DFT results

a rock-salt SnSe(001) slab (9.1 Å film) was studied in r2SCAN (remark: doubtful: it includes the strain energy of another functional's geometry), where its surface energy equals 0.26 J/m².

A neutral missing O atom (next to 4 Ge) in ordered Sn0.5Ge0.5O (No. 129) (32-atom cell) was studied in HSE06@PBE (remark: doubtful), where its computed maximum gap around the Fermi energy equals 0.716 eV.

Si5C3 (No. 215) was studied in LDA, where its alloy formation energy referenced to the Fd-3m phases of carbon and silicon equals 176.7 meV atom⁻¹.

Within revPBE+D3, an α-La2S3(010) slab (8.2 Å film) is found to have an E_vac − E_CBM of 3.03 eV.

Within PBEsol, a substitutional Zn impurity at the Al site in Nb2AlC MAX phase (No. 194) (1 in 8) is found to have a DOS near E_F (about ±0.4 eV) of 0.374 states/eV per atom.

Neutral antisite Al on the Sb sublattice in AlSb (No. 156) (under +1% of biaxial strain in the (0001) plane, 36-atom cell, Al-rich) was studied in PBE, where its defect formation enthalpy ΔH_f equals 2.04 eV.

Within PBE, AlIn5P6 (No. 157) is found to have a formation energy from the elements of -0.29 eV/atom.

ordered InAs0.25P0.5Sb0.25 (No. 111) was studied in GFN1-xTB (tight binding), where its highest Gamma-point phonon wavenumber of the calculated cell equals 321.8 cm-1 and its energy of mixing ΔE_mix (reference states: In4P3Sb and In4As3Sb, both in space group P-43m) equals -10.25 meV atom⁻¹.

a W3SiGe5(010) slab (No. 42) (21.2 Å film) was studied in r2SCAN (remark: doubtful: it includes the strain energy of another functional's geometry), where its surface energy equals 1.81 J/m².

Within r2SCAN, a freestanding sheet of 4H-NbSe2 (No. 187) (2 layers) is found to have a DOS near E_F (about ±0.2 eV) of 0.840 states/eV per atom.

Within PBEsol+D3(BJ), a freestanding sheet of Al6TeS2Se3 (remark: doubtful) is found to have an E_vac − E_CBM of 3.79 eV.

Li2CuO2 (Immm) was studied in r2SCAN, where its largest on-site spin moment equals 0.618 μ_B. Measurements on it find an ordered moment of 0.96 μB (for Cu, with the whole moment ascribed to copper, at 1.5 K, by neutron diffraction, on a powder).

Al3Ge (P63/mmc) was studied in PBEsol, where its DOS near E_F (about ±0.4 eV) equals 0.450 states/eV per atom.

The (11-20) surface of YTaC2 (R-3m) (4.9 Å film) was studied in r2SCAN, where its surface energy equals 2.87 J/m².

Within r²SCAN+rVV10, AlInS3 (No. 161) is found to have a cell volume per atom of 19.3 Å3/atom.

a B2 NiAl(110) slab (8.0 Å film) was studied in PBE (remark: doubtful: it includes the strain energy of another functional's geometry), where its surface energy equals 1.48 J/m².

Within r2SCAN, a (100)-oriented film of TiPt (about 9 Å thick) is found to have a DOS near E_F (about ±0.2 eV) of 1.097 states/eV per atom.

A neutral O vacancy (next to 2 Fe) in FeScO3 (R32) (40-atom cell) was studied in PBEsol, where its total magnetic moment per cell equals 0.000 μ_B and its largest on-site spin moment equals 3.444 μ_B.

Within r²SCAN+rVV10, the neutral O self-interstitial in ordered Zr0.5Ti0.5O2 (No. 7) (24-atom cell) is found to have a computed maximum gap around the Fermi energy of 2.945 eV and a computed energy gap between occupied and unoccupied states of 2.945 eV. Experimentally, undoped Zr0.5Ti0.5O2 (alloy, Pbcn) has a band gap of 3.65 eV (diffuse reflectance at room temperature).

Zn3Se2S (Imm2) was studied in HSE06@PBE, where its computed E_gap equals 2.54 eV.

Within PBE, Ga2AlSb3 (No. 156) is found to have a cell length a of 4.403 Å and a cell parameter along the c axis of 10.75 Å.

Within r²SCAN+rVV10, Ta3Fe (No. 225) (remark: doubtful: it includes the strain energy of another functional's geometry) is found to have an alloy formation energy referenced to the Im-3m phases of tantalum and iron of 100.3 meV atom⁻¹.

A substitutional O impurity at the N site (next to 1 Al and 3 Ga) in ordered Ga0.5Al0.5N (No. 156) (1 in 18) was studied in LDA (remark: doubtful: it includes the strain energy of another functional's geometry), where its substitutional energy equals -0.22 eV.

Within LDA, a CsRbSiBrI5(010) slab (No. 44) (15.9 Å film) is found to have a valence band maximum below the vacuum level of 5.76 eV.